First-principles data

With SCAN0, we obtain for CsCaP (P4/nmm, No. 129) (+1% biaxial strain in the (001) plane, other dimensions held) a computed E$_{gap}$ of 3.16 eV. Calculations on Zr$_{6}$CN$_{5}$ (P-3m1, No. 164) (on the lattice of Ti6CN5) with mBEEF yield a computed E$_{gap}$ of 0.00 eV. Calculations on HfTi$_{2}$Rh$_{3}$Ni$_{2}$B (Amm2, No. 38) with DFT (r2SCAN) yield a mean bond length at the Ti site for 13-fold coordination of 2.740 Å. With HSE06+BSE, we obtain for Zn$_{2}$Ga$_{3}$InO$_{8}$ (R-3m, No. 166) a 589 nm refractive index with excitonic contributions included of 2.041. With DFT (r2SCAN), we obtain for wurtzite CdS (P6$_{3}$mc, No. 186) (remark: without LO-TO splitting) a maximum zone-center phonon frequency (no LO-TO splitting) of 295 cm^-1. As measured, CdS (F-43m) has a highest zone-centre phonon of 246 cm⁻¹ (film, 4.1 nm, 100 K, in situ resonant Raman). With HISS, we obtain for PdNi$_{2}$Al (P4/mmm, No. 123) (-0.5% uniaxial strain along [001]) (remark: doubtful: the cell isn't fully relaxed) a computed E$_{gap}$ of 0.00 eV. With DFT-LDA, we obtain for Ta2MoSi (P42/mmc) (remark: doubtful: it includes the strain energy of another functional's geometry) a formation energy of -0.36 eV atom⁻¹. With DD-RSH-CAM, we obtain for MgZn$_{4}$Te$_{2}$Se$_{3}$ (P1, No. 1) a computed direct band gap of 2.764 eV. Calculations on SnS$_{2}$ (P2$_{1}$/c, No. 14) with r2SCAN-L yield a computed direct band gap of 1.981 eV. In the lab, SnS2 (CdI2 type (C6), P-3m1) shows a smallest direct gap of 2.88 eV (direct transition, optical absorption). With DFT (PBEsol), we obtain for CaZrP$_{2}$O$_{8}$ (C2/m, No. 12) a formation energy of -2.86 eV atom⁻¹. With DFT (r2SCAN), we obtain for ZnMoO4 (P2/c) (remark: without LO-TO splitting) a maximum zone-center phonon frequency (no LO-TO splitting) of 879 cm^-1. When it is measured, the highest zone-centre phonon is 878 cm⁻¹ (powder, FT-Raman). Calculations on InScO3 (R3c) with DFT (r2SCAN) (remark: without LO-TO splitting) yield a maximum zone-center phonon frequency (no LO-TO splitting) of 637 cm^-1. With AM05, we obtain for YH$_{2}$S$_{2}$Cl (P2$_{1}$/m, No. 11) a computed E$_{gap}$ of 2.11 eV. With PET-OMAD-S (machine-learned potential), we obtain for In$_{4}$AlSb$_{5}$ (I-4m2, No. 119) an elastic modulus C$_{44}$ of 28.29 GPa, a Poisson's ratio ν$_{H}$ in the Hill approximation of 0.291, a Vickers hardness (empirical model) of 3.165 GPa, a v$_{L}$ (polycrystal) of 3.618 km s⁻¹, a polycrystalline transverse sound velocity of 1.963 km s⁻¹ and a Debye temperature from elastic constants of 202.4 K. Calculations on LuInNb$_{2}$O$_{8}$ (Cm, No. 8) with hybrid DFT (HSE06) yield a computed direct band gap of 5.534 eV. With PET-OMat-S (machine-learned potential), we obtain for CaScCo2Pb2 (P-3m1) a cell volume per atom of 21.5 Å3/atom. Calculations on AuSn (R-3m, No. 166) with WC yield an electronic density of states near the Fermi level (within about 0.2 eV) of 0.434 states/eV per atom and a mean Fermi velocity ⟨v$_{F}$⟩ of 13.30 10⁵ m/s. With RS-DDH, we obtain for Cs$_{2}$MgBrClI$_{2}$ (Immm, No. 71) a computed direct band gap of 5.587 eV. Calculations on Hf$_{4}$InGeN$_{2}$ (P-6m2, No. 187) with DFT (PBEsol) yield a lowest zone-center optical phonon frequency (negative if imaginary) of 56.13 cm^-1, an e-ph resistivity at room temperature (I ∥ ab) of 22.04 μΩ-cm, a c-axis ρ$_{e}$-ph at room temperature of 49.59 μΩ-cm, an e-ph coupling constant of 0.451 and a conduction-electron mean free path at room temperature of 5.887 nm. With PET-OMat-S (machine-learned potential), we obtain for In$_{2}$AlP$_{2}$Sb (Cm, No. 8) (remark: without LO-TO splitting) a maximum zone-center phonon frequency (no LO-TO splitting) of 400 cm^-1. Calculations on K2MgZrS4 (P2/m) with DFT (r2SCAN) yield a cell volume per atom of 23.1 Å3/atom. With DFT (PBEsol), we obtain for LuPt$_{3}$B (P4mm, No. 99) a K$_{0}$ of 210 GPa. Calculations on RbK2LaBr6 (R3) (+0.5% biaxial strain in the (0001) plane) with DFT-LDA yield a computed direct band gap of 4.247 eV. Calculations on SrAu$_{2}$In$_{5}$ (C2/m, No. 12) with hybrid DFT (HSE06) yield a computed E$_{gap}$ of 0.00 eV.